How well do first-principles methods describe D019 WIr3?

Lattice constant c. Calculations give 4.399 Å with r²SCAN and 4.385 Å with PBEsol. In the lab it is 4.39 Å (diffraction) and 4.394 Å (powder, time-of-flight neutron diffraction).

Lattice constant a. Calculations give 5.49 Å with PBEsol and 5.51 Å with r²SCAN. Experiment gives 5.496 Å (diffraction).

Volume. Calculations give 14.83 Å³/atom with BEEF-vdW, 14.01 Å³/atom with HSEsol, 14.24 Å³/atom with HSE06, 14.56 Å³/atom with optB86b-vdW, 14.52 Å³/atom with vdW-DF3-opt2, 13.9 Å³/atom with mBEEF, 14.49 Å³/atom with TPSS, 14 Å³/atom with LDA, 15.92 Å³/atom with vdW-DF2, 14.44 Å³/atom with r²SCAN, 14.73 Å³/atom with optB88-vdW, 14.44 Å³/atom with r²SCAN+SOC, 14.72 Å³/atom with PBE and 14.29 Å³/atom with PBEsol. Experiment gives 14.35 Å³/atom (diffraction).